Computed values

tetragonal strontium hafnium tin oxide Sr2HfSnO6 in I4/m, No. 87, +1.5% equibiaxial strain in (001) by PBEsol => calculated direct band gap 3.928 eV
NbW3S8 in P-6m2, +2.4% biaxial strain in the (0001) plane, other dimensions held by PBE+D3(BJ) (remark: doubtful: the average over energy may be far from the value at the Fermi level itself, and can even change the other way) => DOS near EF (about ±0.4 eV) 0.192 states/eV per atom
monoclinic MgZnSi2O6 in Cm, No. 8 by rSCAN (remark: doubtful: it includes the strain energy of another functional's geometry) => enthalpy of formation -2.51 eV atom⁻¹
orthorhombic calcium zinc cadmium fluoride CaZnCd2F8 in Immm, No. 71 by PBEsol => enthalpy of formation -2.61 eV atom⁻¹
GeBi2S2Te2 in Imm2 by r²SCAN => average volume per atom 30.6 Å³/atom
PtTe2, sheet, +1.5% uniaxial strain along a shortest lattice vector by PBE => calculated E_gap 0.70 eV
CdGa2O4 spinel by TPSS => calculated direct band gap 1.930 eV [measured: band gap 3.5 eV (powder, diffuse reflectance)]
tetragonal barium strontium titanium oxide BaSrTi2O6 in P4/mmm, No. 123, +1.2% equibiaxial strain in (110) by PET-OMat-S (machine-learned potential) => E_strain 3.458 meV per atom, average in-plane stress (σxx + σyy)/2 (tensile > 0) 3.545 GPa
tetragonal magnesium tantalum niobium oxide MgTaNbO6 in P-421m, No. 113, -0.8% [001] uniaxial strain by PBEsol => lowest q = 0 optical phonon frequency ν_opt (minus sign if imaginary) -48.79 cm^-1, average high-frequency dielectric constant 5.528, static refractive index n(0) averaged over directions 2.351, refractive index difference ne − no 0.097
trigonal gallium aluminum arsenide GaAl2As3 in P3m1, No. 156 by GW (G0W0 from PBE) => calculated direct band gap 1.721 eV
tetragonal NaGaSeTe in P4/mmm, No. 123, in the unit cell of CuGaSeTe by vdW-DF-C09 => DOS near EF (about ±0.2 eV) 0.539 states/eV per atom, mean Fermi speed 3.926 10⁵ m/s
tin selenide SnSe2, two-dimensional crystal by PBE => EA 5.26 eV